Computed values

We ran PBEsol on trigonal magnesium zinc oxide (MgZnO₂) (space group P3m1, trigonal) ((0001) biaxial strain, ε = +1%) and found that its a-axis length is 3.300 Å, its c-axis lattice parameter is 5.068 Å, its ρ is 4.228 g cm⁻³, its mean nearest-neighbor separation is 1.981 Å, its shortest Zn nearest-neighbour distance is 1.986 Å and its distance from zinc to the furthest atom in its first coordination sphere is 1.989 Å.
When CsTiCl3 (space group P63/mmc) (-1.5% biaxial strain in the (0001) plane) is calculated with vdW-DF-cx, the D(E) averaged from about 0.2 eV below to about 0.2 eV above E_F is 0.570 states/eV per atom and the spin polarization around the Fermi energy is 88.41 %.
When orthorhombic Ga₄AlAs₄Sb (space group Imm2, orthorhombic) (-3.6% strain applied along the [001] axis) is calculated with PBE, the a-axis length is 4.183 Å, the b-axis length is 4.185 Å, the c-axis lattice parameter is 28.04 Å, the ρ is 4.922 g cm⁻³, the mean nearest-neighbor separation is 2.505 Å and the shortest Sb nearest-neighbour distance is 2.618 Å.
When orthorhombic AlBN₂ (space group Pmm2, orthorhombic) (at a pressure of 3 GPa) is calculated with rev-vdW-DF2, the CBM effective mass is 0.45 m0.
When orthorhombic cobalt gallium germanide (Co₄GaGe₃) (space group Pmc2₁, orthorhombic) is calculated with PET-OMat-S (machine-learned potential), the ΔE_f is -0.2 eV/atom.
When tetragonal magnesium lead fluoride (MgPbF₆) (space group P4/mmm, tetragonal) is calculated with PBE+D3(BJ), the ΔE_f is -2.3 eV/atom.
We ran PBE on rhombohedral manganese tin selenide (MnSnSe₃) (space group R3, rhombohedral) (+2% [0001] uniaxial strain, lateral dimensions fixed) and found that its D(E) averaged from about 0.2 eV below to about 0.2 eV above E_F is 0.412 states/eV per atom, its spin polarization around the Fermi energy is 10.12 %, its maximum spin magnetic moment on a single atom is 4.048 μB, its strain energy per atom is 1.228 meV per atom and its longitudinal stress in uniaxial tension (+) or compression (−) is 0.871 GPa.
We ran GW (G0W0@PBEsol) on Bi2Te2Se (space group R-3m) (-4.5% biaxial strain in the (0001) plane) and found that its calculated minimum vertical band gap is 0.671 eV. Experimentally, Bi2Te2Se (R-3m) has a band gap of 0.3 eV (n-type).
We ran MACE-MPA-0 (machine-learned potential) on orthorhombic La-Zn compound LaZn₂ (space group Imma, orthorhombic) and found that its atomic volume is 23 Å³/atom. As measured, LaZn2 (Imma) has a volume of 23.00 Å³/atom (diffraction).
We ran PBE on Pd4Se (space group P-421c) (+1% uniaxial strain along [001]) and found that its calculated band gap E_g is 0.0 eV. Experiment gives unstrained Pd4Se (P-421c) a band gap of 0 eV (a metal, no gap).
When trigonal CdZn₅S₄Se₂ (space group P3m1, trigonal) is calculated with MACE-MPA-0+D3(BJ) (machine-learned potential), the wavenumber of the lowest-lying optical phonon at the Brillouin zone centre (negative if imaginary) is 29.21 1/cm.
When a sheet of C (+1% uniaxial strain in its plane, at right angles to a shortest lattice vector) is calculated with AM05, the wavenumber of the lowest-lying optical phonon at the Brillouin zone centre (negative if imaginary) is 878.1 1/cm.
When SnReS4 (space group P2/m) is calculated with rev-vdW-DF2, the avg. NN distance at the S site (3 neighbors) is 2.517 Å.
When rock-salt titanium mononitride (space group Fm3̄m, cubic) is calculated with PBEsol, the atomic volume is 9 Å³/atom. Experiment gives it a volume of 9.49 Å³/atom (diffraction).
When trigonal Mo₂SSeTe₂ (space group P3m1, trigonal) is calculated with r2SCAN, the calculated minimum vertical band gap is 1.136 eV.
When monoclinic Ti₄S₆TeSe (space group Pm, monoclinic) is calculated with PBE+D3(BJ), the avg. NN distance at the Ti site (6 neighbors) is 2.472 Å.
When rhombohedral Ti-Cu-Al compound TiCuAl₂ (space group R3m, rhombohedral) is calculated with PBEsol, the D(E) averaged from about 0.2 eV below to about 0.2 eV above E_F is 0.598 states/eV per atom and the avg. Fermi velocity v_F is 3.126 10⁵ m/s.
When hexagonal caesium selenide (space group P6₃/mmc, hexagonal) (at a pressure of 0.5 GPa) is calculated with PBE, the a-axis length is 6.022 Å, the c-axis lattice parameter is 8.018 Å, the ρ is 4.547 g cm⁻³, the mean nearest-neighbor separation is 3.654 Å, the shortest Se nearest-neighbour distance is 3.477 Å and the distance from selenium to the furthest atom in its first coordination sphere is 3.477 Å. In experiments on Cs2Se (phase not stated) at ambient pressure, the density is 4.39 g/cm³ (pycnometric).
When monoclinic W₄SeS₇ (space group Cm, monoclinic) ((100) biaxial strain, ε = -3%) is calculated with GFN1-xTB (tight binding) (remark: doubtful: it relaxed to a cell whose proportions differ from the given one's by over 8%), the calculated band gap E_g is 1.6 eV.
When cubic La-Li-In compound LaLi₂In (space group Fm3̄m, cubic) is calculated with r2SCAN, the calculated band gap E_g is 0.0 eV.
When orthorhombic hafnium zirconium aluminum nitride (Hf₃Zr₃Al₂N₂) (space group Amm2, orthorhombic) ((100) biaxial strain, ε = +3.6%) is calculated with LDA, the D(E) averaged from about 0.2 eV below to about 0.2 eV above E_F is 0.552 states/eV per atom.
We ran PBE0 on monoclinic Pt₃S₂Se₄ (space group C2/m, monoclinic) ((001) biaxial strain, ε = -0.8%) and found that its calculated band gap E_g is 0.6 eV.
When tetragonal tin silicide (SnSi₂) (space group I4̄m2, tetragonal) is calculated with GFN1-xTB (tight binding), the atomic volume is 25 Å³/atom.
When an ultrathin sheet of titanium(III) oxychloride (biaxial strain ε_∥ = +2.4%) is calculated with PBEsol, the mean nearest-neighbor separation is 2.167 Å, the thickness excluding van der Waals radii is 4.821 Å, the shortest Cl nearest-neighbour distance is 2.420 Å and the distance from chlorine to the furthest atom in its first coordination sphere is 2.420 Å.